Simulation summary

CdAg2GeTe4 (space group #82); r2SCAN+rVV10; volume 31.7 Å³ per atom
calcium gallium silicide Ca3Ga3Si2 (space group #63); r²SCAN; volume 21.8 Å³ per atom
magnesium mercury tungsten sulfide Mg3Hg12WS16 (space group #217); r2SCAN+rVV10; volume 25.0 Å³ per atom
magnesium nitride Mg36N (space group #164), non-spin-polarized; r²SCAN; volume 21.9 Å³ per atom
RbSbSe2 (space group C2/c); r2SCAN+rVV10; volume 35.4 Å³ per atom
potassium tungsten oxide K2WO4 (space group #62); r2SCAN+rVV10; volume 18.3 Å³ per atom [measured: K2WO4 (C2/m): volume = 18.36 Å³/atom (diffraction)]
terbium titanium nitride TbTi4N6 (space group #63); r²SCAN; volume 10.5 Å³ per atom
Sc2IrO6 (space group P321); r²SCAN; volume 11.7 Å³ per atom
titanium tin oxide TiSn3O8 (space group #71); HSE06+D3; volume 11.4 Å³ per atom
FeAg24P7Te32 (space group #1); r2SCAN+rVV10; volume 28.9 Å³ per atom
calcium platinum boride Ca2Pt6B (space group #225); r²SCAN; volume 15.9 Å³ per atom
cobalt hafnium nitride CoHf2N2 (space group #139); r²SCAN; volume 11.7 Å³ per atom